{"compound": "BaLa2In2Se7", "space_group": "Pbam", "method": "r2SCAN+D4", "E_f [eV/atom]": -1.72}
{"compound": "rhombohedral tungsten hexachloride (WCl6)", "space_group": "R-3", "method": "PBE", "E_f [eV/atom]": -0.93, "observed": "formation enthalpy -602.5 kJ/mol (298 K)"}
{"compound": "mullite-type Bi2Fe4O9", "method": "r2SCAN, corrected for spin-orbit coupling", "E_f [eV/atom]": -1.50}
{"compound": "CeRh3", "space_group": "Pm-3m", "method": "MS2", "E_f [eV/atom]": -0.60}
{"compound": "orthorhombic osmium sesquisilicide (Os2Si3)", "space_group": "Pbcn", "system": "with r2SCAN cell and atomic positions", "method": "RPA", "E_f [eV/atom]": -0.40, "observed": "formation enthalpy -49.5 kcal/mol (298 K)"}
{"compound": "defect chalcopyrite HgIn2Te4", "method": "r2SCAN+rVV10", "E_f [eV/atom]": -0.38}
{"compound": "orthorhombic Ba2BiInSe5", "space_group": "Cmc21", "method": "PBEsol", "E_f [eV/atom]": -1.23}
{"compound": "marcasite-type ruthenium diphosphide", "space_group": "Pnnm", "method": "HSE06", "E_f [eV/atom]": -0.83}
{"compound": "rock-salt strontium sulfide", "method": "PBE", "E_f [eV/atom]": -2.17, "observed": "formation enthalpy -452.3 kJ/mol (298 K)"}
{"compound": "cubic CsOs2O6", "space_group": "Fd-3m", "method": "HSEsol", "E_f [eV/atom]": -1.17}
{"compound": "tetragonal titanium beryllide", "method": "HSE06", "E_f [eV/atom]": -0.15}
{"compound": "rhombohedral cadmium chloride (CdCl2)", "space_group": "R-3m", "method": "r2SCAN0", "E_f [eV/atom]": -1.42, "observed": "formation enthalpy -389 kJ/mol, or -1.344 eV/atom (298 K)"}
{"compound": "EuCdGeSe4", "space_group": "Ama2", "method": "HSE06", "E_f [eV/atom]": -1.02}
{"compound": "tetragonal Ti2Ag", "space_group": "I4/mmm", "method": "OFR2", "E_f [eV/atom]": -0.07, "observed": "formation enthalpy -6.901 kJ/mol (powder, direct synthesis calorimetry)"}
{"compound": "cubic zirconium tungstate (ZrW2O8)", "space_group": "P213", "method": "optB86b-vdW", "E_f [eV/atom]": -2.57}
{"compound": "Ta2AlC MAX phase", "space_group": "P63/mmc", "method": "HSE06+D3", "E_f [eV/atom]": -0.65}